r2SCAN+rVV10 gives Bi2IO4Y [P4/mmm] a bulk modulus of 77 GPa.
r²SCAN gives the (131) face of CaNiSn3 [Cmmm] (without spin polarization) a work function of 3.98 eV.
r²SCAN predicts that CaSb2Te4 [R-3m] has a density of 5.53 g/cm³, an energy above competing phases of 36 meV/atom and a cohesive energy of 2.93 eV/atom.
HSE06 gives Cs2O12W3Zr [C2] a calculated least direct gap of 4.40 eV and a calculated band gap with spin-orbit coupling of 4.31 eV. When CsZr0.5W1.5O6 (alloy, Fd-3m) is measured, the band gap is 3.5 eV (diffuse reflectance).
phonons alone in r2SCAN, at 300 K gives La2NiSi [Amm2] a mean free path of electrons at 300 K in r2SCAN, with any correction for spin-orbit coupling of 3.0 nm and a phonon-limited resistivity at 300 K of 240.00 μΩ cm.
r2SCAN+rVV10, from the Fermi surface predicts that C2HfTa [R-3m] has a mean plasma frequency of 6.45 eV.
r2SCAN+rVV10 gives Hg3MgS4 [I-42m] a bulk modulus of 61 GPa.
r2SCAN+U+rVV10 gives CuLiO [I4/mmm] a shear modulus of 35 GPa and a Young's modulus of 91 GPa.
r²SCAN predicts that Cu3Sn [Cmcm] has a net magnetic moment of 0.00 μB/atom.
r²SCAN predicts that La2Ni3Si4Zn [P-4m2] has a formation energy of -0.72 eV/atom.
HSE06 gives Al3GaP4 [P-43m] a volume of 20.5 Å³/atom.
r2SCAN+rVV10 predicts that monoclinic indium germanate has a density of 5.71 g/cm³, an energy above competing phases of 33 meV/atom and a cohesive energy of 4.92 eV/atom.
r²SCAN predicts that the (111) surface of GeO2 [Fdd2] has a surface energy of 0.60 J/m2.
r2SCANh gives CaO4Sr [C2/m] a formation energy of -2.06 eV/atom.
r2SCAN+rVV10 predicts that Cs2AgBiCl6 double perovskite [Fm-3m] has a density-of-states mass of the electrons of 0.98 mₑ, a density-of-states mass of the holes of 1.18 mₑ, an electrons' least distance to the next band, among the states near their edge of 1.74 eV, an electron mass in the lightest direction of 0.39 mₑ, an electron mass in the heaviest direction of 0.39 mₑ and a distance from the electrons' edge to the other spin's of 0.00 eV.
r2SCANh gives CuGeS7Sm3 [P63] an electronic permittivity of 6.69, a lowest optical vibration at Γ of 50 cm⁻¹ and a highest vibration at Γ, with the longitudinal shift of 449 cm⁻¹.